compound; space group; system; experimental value; theory; remark; result
CoAg2Cu; P-6m2; -0.5% biaxial strain in the (0001) plane; -; PBE; -; cell volume per atom 15 Å³/atom
FeSi; F-43m; -; -; LDA; doubtful; energy difference ΔE with respect to the P213 phase 1377 meV per atom
BaK2S2; P-3m1; -; -; r2SCAN; -; calculated min. direct gap 3.261 eV
TiAl2N3; Cmcm; -; -; PBE; -; calculated E_g 0.0 eV
K8LiAlP4; C2/m; +0.5% biaxial strain in the (010) plane; -; SevenNet-l3i5 (machine-learned potential); -; cell volume per atom 37 Å³/atom
HfZrO4; R-3m; -; -; r2SCAN; -; electron effective mass 0.96 mₑ
CdO; Fm-3m; -; volume 12.95 Å³/atom (diffraction); PET-OMat-S (machine-learned potential); -; cell volume per atom 14 Å³/atom
NiSi; Pmmn; +1.2% uniaxial strain along [010]; unstrained NiSi (Pnma): band gap 0 eV (a metal, no gap); WC; -; calculated E_g 0.0 eV